Q: What does HSE06 hybrid DFT give for Cu1 O3 Ta1 (C2/m)?
A: The calculated direct gap E<sub>g</sub>^dir is 3.05 eV, the calculated band gap including spin-orbit coupling is 2.95 eV, the crystal density is 6.87 g cm⁻³ and the formation energy with respect to competing phases is 8 meV/atom.
Measurements on Cu1 O3 Ta1 (R-3c) find a band gap of 2.23 eV (powder, diffuse reflectance).

Q: What does HSE06 hybrid DFT give for Mn1 O4 Ta1 (P-1)?
A: The calculated direct gap E<sub>g</sub>^dir is 3.13 eV, the crystal density is 7.53 g cm⁻³ and the formation energy with respect to competing phases is -9 meV/atom.

Task: estimate the r2SCAN meta-GGA result for Ga3 N1 O3 (Ima2).
Answer: E<sub>f</sub> -1.61 eV per atom

Q: What does r2SCAN+rVV10 give for the neutral Te vacancy in Al2 Si1 Te1 (I-42d)?
A: The total magnetic moment change ΔM upon vacancy formation is 0.00 μ_B.

Task: estimate the r2SCAN meta-GGA result for ferroelectric strontium bismuth tantalate.
Answer: energy gain upon hole self-trapping 0.61 eV and self-trapped hole level depth 1.80 eV

Q: What does HSE06 hybrid DFT give for zircon-type TmCrO<sub>4</sub> (remark: 4f moments left out)?
A: The total magnetic moment per atom is 0.17 μB/atom.

Q: What does r2SCAN meta-GGA give for Al4 Ho1 Ni1 (Cmcm) (remark: 4f moments left out)?
A: The total magnetic moment per atom is 0.00 μB/atom.

Q: What does r2SCAN meta-GGA give for Fe1 Ge1 Re2 (I-4m2)?
A: The volume is 13.8 Å³ per atom.